Simulation summary

Within r2SCAN+rVV10, Pb2SnS3 [Amm2] (-1.5% uniaxial strain along [001], other dimensions held) is found to have an average distance from each atom to its closest neighbor of 2.646 Å, a shortest Sn–X distance (X in the first shell) of 2.523 Å and a longest center-to-vertex distance in the Sn coordination polyhedron of 2.523 Å.
the copper indium tin oxide CuInSn2O6 [R3] was studied in r2SCAN, where its N(E) within ~0.2 eV of E_F equals 0.733 states/eV per atom.
Within r2SCAN, the Pd-Li compound PdLi4 [Immm] is found to have a Debye temperature derived from elastic moduli of 272.6 K.
Within MACE-MPA-0 (machine-learned potential), La3 Mn2 N3 P2 [I4/mmm] is found to have a single-crystal elastic constant C44 of 75.34 GPa, a ν (Hill average) of 0.283, an aggregate compressional wave velocity V_P of 6.128 km/s, a transverse acoustic velocity v_T in polycrystalline form of 3.372 km/s and a Debye temperature derived from elastic moduli of 449.1 K.
CsCl-type AgLa [Pm-3m] was studied in PBEsol, where its average band velocity magnitude at E_F equals 4.718 10⁵ m/s, its VRH shear modulus G equals 11.91 GPa, its Young's modulus E in the Hill approximation equals 33.41 GPa, its single-crystal elastic constant C11 equals 62.34 GPa, its single-crystal elastic constant C12 equals 54.87 GPa and its single-crystal elastic constant C44 equals 24.54 GPa. Experimentally, it has a C11 of 60.3 GPa (270 K, elastic constant measurement), a C12 of 43.2 GPa (270 K, elastic constant measurement) and a C44 of 20.9 GPa (270 K, elastic constant measurement).
Within PET-OMat-S (machine-learned potential), the Cu-Ir compound Cu5Ir [Amm2] is found to have a lowest zone-centre optic mode frequency (negative when imaginary) of 71.11 1/cm.
ZrVNi2Ge4 [P4mm] was studied in r2SCAN, where its average volume per atom equals 14.9 Å³ per atom.
An atomically thin sheet of Ge2 Se1 Te1 (-1.5% equibiaxial in-plane strain) was studied in N12-SX (remark: doubtful: it relaxed to a cell whose proportions differ from the given one's by over 8%), where its ionization potential (IP) equals 4.08 eV.
Within r2SCAN, In2PAs [Pm] (+2.4% biaxial strain in the (001) plane) is found to have an average volume per atom of 28.0 Å³ per atom.
the V-Fe-Pt compound VFe2Pt2 [C2/m] (uniaxially strained by +1% along [010]) was studied in PBEsol (remark: doubtful), where its average volume per atom equals 13.2 Å³ per atom.
FeCo8 [I4/mmm] (-1% uniaxial strain along [110]) was studied in PBEsol+DMFT, where its maximum PM-phase persistent d-shell moment equals 1.682 μ_B, its max. instantaneous d moment equals 2.338 μ_B and its quasiparticle mass enhancement factor m*/m_b equals 2.281.
Within PBEsol, Pd8Mn [I4/mmm] (spins alternating (110) planes) is found to have a N(E) within ~0.4 eV of E_F of 1.305 states/eV per atom and a maximum atom-resolved spin moment of 3.888 μ_B.
Within PBEsol, LuYTl6 [P4/mmm] is found to have a N(E) within ~0.2 eV of E_F of 0.431 states/eV per atom.
Within PBEsol, the V-Fe compound VFe3 [I4/mmm] (at the lattice parameters of VPt3) (remark: doubtful) is found to have a N(E) within ~0.2 eV of E_F of 1.393 states/eV per atom, an average band velocity magnitude at E_F of 2.109 10⁵ m/s, a spin polarization near the Fermi level of -69.53 %, a single-crystal elastic constant C11 of -40.49 GPa, a single-crystal elastic constant C12 of 93.43 GPa and a single-crystal elastic constant C13 of 76.72 GPa.
the yttrium manganese nickel silicide Y2Mn3NiSi4 [P-4m2] was studied in r2SCAN (remark: doubtful), where its spin polarization near the Fermi level equals 6.52 %, its VRH shear modulus G equals 81.35 GPa, its Young's modulus E in the Hill approximation equals 199.7 GPa, its single-crystal elastic constant C11 equals 212.0 GPa, its single-crystal elastic constant C12 equals 83.23 GPa and its single-crystal elastic constant C13 equals 74.84 GPa.
Pb3 S1 Te3 Zn1 [R3m] (at the lattice parameters of Cd3ZnSTe3) was studied in HSE06 (remark: doubtful: a control may not isolate what it is meant to, or may not be quite as described), where its E_onset (α = 10 μm⁻¹) equals 1.036 eV, its power reflection coefficient at 589 nm equals 43.49 %, its RI at 589 nm equals 4.271, its optical extinction coefficient at a wavelength of 589 nm equals 1.565, its RI at 193 nm equals 1.223 and its optical extinction coefficient at a wavelength of 193 nm equals 2.236.
the strontium tin iodide Sr2SnI6 [R-3m] (pressurized to 3 GPa) was studied in LDA, where its average volume per atom equals 35.9 Å³ per atom.
the Er-Pt-In compound Er2Pt2In [P4/mbm] was studied in r2SCAN+SOC, where its net magnetic moment μ equals 1.14 Bohr magnetons per atom.
Within LDA, the Ti-Rh-Co-Tl compound TiRhCoTl [I-4m2] (at the lattice parameters of TiRhCoCd) is found to have a N(E) within ~0.2 eV of E_F of 0.852 states/eV per atom, an average band velocity magnitude at E_F of 2.477 10⁵ m/s, a spin polarization near the Fermi level of 18.15 % and a maximum atom-resolved spin moment of 0.536 μ_B.
Br1 C3 Cl3 N2 S3 [P2_1/m] was studied in rVV10, where its lowest zone-centre optic mode frequency (negative when imaginary) equals 42.91 1/cm.
Within r2SCAN, the cadmium oxide CdO [Fm-3m] (under biaxial strain of -1.6% in the (001) plane) is found to have a mass density of 8.216 g/cm^3, an average distance from each atom to its closest neighbor of 2.324 Å, a shortest O–X distance (X in the first shell) of 2.324 Å, a longest center-to-vertex distance in the O coordination polyhedron of 2.402 Å and an out-of-plane strain ε_⊥ for the (001) orientation of 1.667 %. In the lab, unstrained CdO (cubic, Fm-3m) shows a density of 8150 kg/m³ (298 K).
Within HSE06, Ta4MgC2As [P-6m2] is found to have an incompressibility of 162 GPa.
the Ag-Al compound Ag7Al [P-1] was studied in HISS, where its N(E) within ~0.2 eV of E_F equals 0.214 states/eV per atom.
Within HSE06+D3(BJ), C8H8Br4 [P2_1/c] is found to have a lowest zone-centre optic mode frequency (negative when imaginary) of 26.74 1/cm.
Within PBEsol, the W-Fe-Ir compound WFeIr2 [P4/mmm] is found to have a single-crystal elastic constant C13 of 250.8 GPa, a single-crystal elastic constant C33 of 585.0 GPa, a single-crystal elastic constant C44 of 263.8 GPa, a ν (Hill average) of 0.244, an aggregate compressional wave velocity V_P of 5.832 km/s and a transverse acoustic velocity v_T in polycrystalline form of 3.395 km/s.
Within HSE06+D3, C6H10ClNPbS2 [P-1] is found to have a mass density of 2.624 g/cm^3, an average distance from each atom to its closest neighbor of 1.328 Å, a lattice parameter a of 4.492 Å, a length of lattice vector b of 10.78 Å, a cell parameter along the c axis of 11.38 Å and a mean distance between the chlorine site and the 2 closest atoms of 2.868 Å.
the scandium manganese bromide ScMnBr5 [C2/c] was studied in PBEsol, where its net magnetic moment μ equals 0.71 Bohr magnetons per atom.
Within Hartree-Fock, the francium thallium manganese fluoride FrTlMnF5 [Pmmm] is found to have a VRH shear modulus G of 8.67 GPa, a Young's modulus E in the Hill approximation of 22.61 GPa, a highest zone-center phonon frequency of the computed cell of 583.6 1/cm, a maximum atom-resolved spin moment of 3.629 μ_B, a ν (Hill average) of 0.304 and an aggregate compressional wave velocity V_P of 2.478 km/s.
Within PET-OMat-S (machine-learned potential), the titanium molybdenum tantalum carbide TiMoTaC3 [P3m1] (pressurized to 8 GPa) is found to have an average volume per atom of 10.4 Å³ per atom.
Within HSE06, Pb10 S1 Se1 Te8 [C2/m] is found to have a calculated bandgap of 0.74 eV.
Hf1 Pt1 S3 Te1 [P3m1] (uniaxially strained by +1.5% along [0001]) was studied in HSE06, where its E_onset (α = 10 μm⁻¹) equals 1.757 eV, its power reflection coefficient at 589 nm equals 40.64 %, its RI at 589 nm equals 3.786, its optical extinction coefficient at a wavelength of 589 nm equals 1.615, its RI at 193 nm equals 2.558 and its optical extinction coefficient at a wavelength of 193 nm equals 1.897.
Within PBEsol, Co6CdCu2Si3 [Cmmm] (remark: without LO-TO splitting) is found to have a top zone-centre optical mode of 422 1/cm.